Simulation summary

Within r2SCAN0, ZnAl2O4 spinel (space group Fd-3m) is found to have a mean atomic volume of 9.2 Å³ per atom. In the lab, it shows a volume of 9.44 Å³/atom (diffraction).